How well do first-principles methods describe C9H7CrNO3 (P-1)?

Volume
- calculated, r²SCAN+rVV10: 10.19 Å³/atom
- measured: 10.85 Å³/atom (150 K, diffraction)